Calculated properties

Q: What does DFT (PBEsol) give for Rb3Tl7S5 in P1?
A: The volume is 30.6 Å³ per atom.

Task: estimate the r2SCAN meta-GGA result for TiO2 in Imma, #74.
Answer: volume 16.7 Å³ per atom
Experiment gives TiO2 (P42/mnm) a volume of 10.39 Å³/atom (300 K, diffraction).